Simulation summary

formula; symmetry; case; functional; remark; result; measured
tetragonal Al2AgCo; P4/mmm; -; DFT (PBEsol); -; mean atomic volume 13.6 Å3/atom; -
rhombohedral Al2SnGeO6; R3; -; PBE0@PBE; -; theoretical direct gap Eg,dir 3.759 eV; -
orthorhombic VOS; Cmmm; -; DFT (PBEsol); -; formation energy from the elements -1.57 eV atom⁻¹; -
trigonal NbHfSi2C4; P3m1; -; PET-MAD-S 1.6 (machine-learned potential); -; mean atomic volume 12.7 Å3/atom; -
TaW2; I4/mmm; -; rSCAN; doubtful: it includes the strain energy of another functional's geometry; formation energy from the elements -0.12 eV atom⁻¹; -
B2 CuTi; Pm-3m; -; DFT (PBEsol); -; formation energy from the elements -0.03 eV atom⁻¹; CuTi (P4/nmm): formation enthalpy -0.115 eV/atom (powder, calorimetry)
rhombohedral HgCd4Te5; R3m; +1.6% biaxial strain in the (0001) plane; revPBE; -; theoretical direct gap Eg,dir 0.213 eV; unstrained HgCd4Te5 (alloy, F-43m): band gap 1.05 eV (300 K, optical transmission)
orthorhombic SnNiCuIn; Pmn21; -; DFT (PBEsol); -; theoretical band gap 0.00 eV; -
Mg2Cd4SeTe5; Pmm2; -; DFT (PBEsol); without LO-TO splitting; top zone-centre optical mode 282 cm⁻¹; -
AgAuSn; I4/mmm; -; PET-OMat-S (machine-learned potential); -; mean atomic volume 21.0 Å3/atom; -
C40 TaSi2; -; -; DFT-LDA; -; "a 4.747 Å; lattice parameter c 6.528 Å; D_calc 9.273 g/cm3; avg. NN distance rNN 2.556 Å"; a = 4.77, c = 6.55 Å (C40), density 9.14 g/cm³ (hexagonal, theoretical density)
trigonal TiHfS4; P-3m1; -1.2% uniaxial strain along [0001]; r2SCAN+rVV10; -; mean atomic volume 20.6 Å3/atom; -
sphalerite (ZnS); -; +2% biaxial strain in the (001) plane, other dimensions held; DFT (PBEsol); -; theoretical band gap 1.76 eV; unstrained ZnS (sphalerite, F-43m): band gap 3.6 eV (at Γ)
ScBiSeTe2; -; atomically thin sheet, +1.2% uniaxial strain along a shortest lattice vector; DFT (PBE); -; CBM depth below vacuum 4.66 eV; -
monoclinic NaO3Cl; P21/m; -; TPSS; doubtful: it includes the strain energy of another functional's geometry; formation energy from the elements -0.58 eV atom⁻¹; NaO3Cl (P213): formation enthalpy -365.77 kJ/mol (298 K)
tetragonal TiPbO2Te; I4mm; at 5 GPa; DFT (PBEsol); -; "a 3.599 Å; lattice parameter c 12.63 Å; D_calc 8.415 g/cm3; avg. NN distance rNN 2.281 Å; smallest first-neighbour distance of titanium 1.966 Å; longest center-to-vertex distance in the Ti coordination polyhedron 1.966 Å"; -